First-principles data

ZrSbSe (Immm, no. 71)
functional: HSE06+D3
theoretical VBM–CBM gap: 0.00 eV

KFeAlH6 (P312, no. 149)
functional: the RPA on formation and cohesion (on r²SCAN's orbitals)
ΔEf^RPA: -0.19 eV/atom

Zn5Te4Se (P3m1, no. 156)
functional: r²SCAN+rVV10
ρ_calc: 5.64 g cm⁻³
energy above the lowest-energy combination of other phases: 23 meV atom⁻¹
crystal binding energy relative to isolated atoms: 2.68 eV/atom

Sr3SbN (P6_3/mmc, no. 194)
functional: hybrid DFT (HSE06)
theoretical VBM–CBM gap: 1.45 eV
measured: Sr3SbN (Pm-3m): optical gap 1.15 eV (at an unstated temperature, by diffuse reflectance, on a powder)

Ir3Sn7 (Im-3m)
functional: DFT (PBEsol)
ρ_calc: 11.32 g cm⁻³
energy above the lowest-energy combination of other phases: -16 meV atom⁻¹
DOS at the Fermi level: 0.13 per eV per atom

LaPS3 (Pna2_1, no. 33)
functional: DFT (r2SCAN)
compression modulus: 51 GPa

Mg2FeH6 (Fm-3m)
functional: DFT (r2SCAN)
theoretical VBM–CBM gap: 2.48 eV

sodium hexafluoroarsenate (Fm-3m, no. 225)
functional: DFT (r2SCAN)
compression modulus: 26 GPa